yttrium orthotantalate (C2/m, no. 12) by DFT-PBEsol => calculated VBM–CBM gap 3.76 eV [measured: YTaO4 (phase not stated): optical gap = 5.2 eV (luminescence excitation spectrum)]
SnTiMg2O6 (R3, no. 146) by DFT-HSE06 => calculated VBM–CBM gap 4.80 eV
Mg4H2O5 (P-3m1, no. 164), sheet, 1 layer by HSE06@PBE => calculated VBM–CBM gap 4.16 eV
HfAl4ZnN6 (Cm, no. 8) by DFT-HSE06 => calculated VBM–CBM gap 4.64 eV
LuCsS2 (P63/mmc, no. 194), (11-20) facet, 5.9 Å film by HSE06@PBE => calculated VBM–CBM gap 2.94 eV
copper aluminium ditelluride (I-42d, no. 122), (110) facet, 4.2 Å film by GLLB-SC => calculated VBM–CBM gap 3.25 eV [measured: bulk CuAlTe2 (chalcopyrite, I-42d): band gap = 2.06 eV (300 K)]
C1b MnNiSb, (110) facet, 10.3 Å film by DFT-r2SCAN => calculated VBM–CBM gap 0.00 eV [measured: bulk MnNiSb (C1_b half-Heusler, F-43m): band gap = 0 eV (metallic, no gap)]
CuTe2Cl (P21/c, no. 14) by DFT-HSE06 => calculated VBM–CBM gap 1.21 eV [measured: optical gap = 1.2 eV (single crystal, 298 K, spectral reflectance)]
zirconium(IV) selenide, sheet by DFT-HSE06 => calculated VBM–CBM gap 1.05 eV
trisilicon tetranitride, (0001) film, about 7 Å thick, with Sb for the outermost N by HSE06@PBE => calculated VBM–CBM gap 2.38 eV
moly disilicide (Fmmm, no. 69) by DFT-PBE => calculated VBM–CBM gap 0.00 eV
B1 magnesium monoxide by B3LYP => calculated VBM–CBM gap 6.66 eV [measured: band gap = 7.7 eV (approximate)]
Ca2BaSb2 (P-3m1, no. 164), (11-20) facet, 10.2 Å film by HSE06@PBE => calculated VBM–CBM gap 1.86 eV
SnSrO2 (P21/c, no. 14) by HSE06@PBE => calculated VBM–CBM gap 2.45 eV
Zn4Cd8Se5S3Te4 (P1, no. 1) by DFT-r2SCAN => calculated VBM–CBM gap 1.15 eV
MoSeTe (P-3m1, no. 164) by HSE06@PBE => calculated VBM–CBM gap 0.90 eV
SnGeTe2 (C2/m, no. 12), (11-20) facet, 8.6 Å film by DFT-HSE06 => calculated VBM–CBM gap 0.71 eV
B2NP (R3m, no. 160) by DFT-r2SCAN => calculated VBM–CBM gap 0.50 eV
Ga3AlO6 (R3, no. 146) by GW (G0W0@PBE) => calculated VBM–CBM gap 4.89 eV [measured: Al0.5Ga1.5O3 (alloy, monoclinic beta, C2/m): band gap = 5.15 eV (film, XPS energy loss onset)]
GeSiO4 (P21, no. 4) by LAK => calculated VBM–CBM gap 5.09 eV
SnGeSe2 (Pmc21, no. 26), sheet, 2 layers by PBE0@PBE => calculated VBM–CBM gap 1.92 eV
GaAl2As3 (Cc, no. 9) by HSE06+D3(BJ) => calculated VBM–CBM gap 2.12 eV
V4Li3NaO12 (C2, no. 5) by DFT-PBE => calculated VBM–CBM gap 2.99 eV
ZnSiO3 (C2/m) by DFT-PBEsol => calculated VBM–CBM gap 3.00 eV